Ir3Ni3Cd2 [Pmmm]; LDA; electronic DOS in a window of about ±0.2 eV centered on the Fermi energy 1.411 states/eV per atom; largest atomic spin magnetic moment 0.000 Bohr magnetons
Nb6C [P-31m]; LDA; volume per atom 16.3 Å3/atom
Mn6Fe3Co2Ni [Cm], +0.5% (001) biaxial strain; r²SCAN; volume per atom 10.2 Å3/atom
Mg2TiO4 [P-3m1], in the unit cell of Mg2SiO4; BLYP; m_h* (harmonic average over directions) 2.224 m_e
Al3AsS3 [Cm]; GGA-PBEsol; k (193 nm) 2.209
InGaCl6 [C2], in the unit cell of InAlCl6; rev-vdW-DF2; Voigt–Reuss–Hill shear modulus 10.44 GPa; Hill Young's modulus E_H 26.81 GPa; Poisson's ratio from the Hill-averaged bulk and shear moduli 0.284
KTlBa2Br6 [R3]; HSE06; calculated energy gap 5.24 eV
Ir7Fe2 [P-31m]; PET-OMat-S (machine-learned potential) (remark: not the ground state; without LO-TO splitting); highest phonon wavenumber at q = 0 (without LO–TO splitting) 235 cm⁻¹
MnFe2Ga [P4/mmm]; LDA; volume per atom 11.1 Å3/atom
Ba3RuFe2O9 [P-3m1]; r²SCAN; net magnetic moment μ 0.77 μB per atom
CTe2 [R-3m]; OFR2; calculated minimum direct energy gap 1.511 eV
NaAu3GeTe4 [P-43m]; GGA-PBEsol; volume per atom 30.4 Å3/atom
C16H10ZnN4O2 [P-1]; N12 (remark: doubtful); m_e* 5.81 m_e
La2CdZnBi2O2 [P-4m2]; MACE-MPA-0 (machine-learned potential); volume per atom 23.4 Å3/atom
PtTa2Te6 [C2/m]; rev-vdW-DF2; electronic DOS in a window of about ±0.2 eV centered on the Fermi energy 0.502 states/eV per atom
TiWMn [I4mm], +1% (110) biaxial strain; r²SCAN; lattice parameter a 3.000 Å; c lattice constant 9.503 Å; D_calc 11.13 g/cm^3; average nearest-neighbor distance 2.564 Å; minimum distance from Ti to its nearest neighbors 2.601 Å; longest Ti bond length in the first coordination shell 3.218 Å
Ga2O3 [P63/mmc]; HSE06; C33 348.9 GPa; C44 103.7 GPa; Poisson's ratio from the Hill-averaged bulk and shear moduli 0.326; polycrystalline longitudinal sound velocity 7.359 km/s; polycrystalline transverse sound velocity 3.743 km/s; θ_D from elastic constants 576.1 K; vs experiment: Ga2O3 (C2/m): Poisson's ratio 0.31 (single crystal, resonant ultrasound spectroscopy), Debye temperature 738 K
Sn2GeSi5 [Imm2]; HSE12 (remark: doubtful: it includes the strain energy of another functional's geometry); ΔE relative to the Amm2 configuration 11.82 meV atom⁻¹
Sr2AuCuP2 [P-6m2]; HISS (remark: doubtful); calculated energy gap 0.48 eV
CaGeAs2 [I-42d], at 0.5 GPa; GGA-PBEsol; D_calc 4.449 g/cm^3; average nearest-neighbor distance 2.538 Å; mean bond length between the Ca site and its 4 nearest neighbours 2.945 Å
Si6C5Sn [P3m1]; vdW-DF-C09; calculated energy gap 0.00 eV
Fe3CoNi4 [P4/mmm], in the unit cell of Fe3CoPt4; GGA-PBEsol; average nearest-neighbor distance 2.633 Å; mean bond length between the Ni site and its 12 nearest neighbours 2.659 Å
Cs3AsO4 [Imm2]; HSE06; calculated minimum direct energy gap 4.924 eV
Sc2MnPt9 [I4/mmm], I4/mmm configuration, 56% heteroatomic pairs; PET-OMat-S (machine-learned potential); ΔE relative to the P4/mmm configuration 5.097 meV atom⁻¹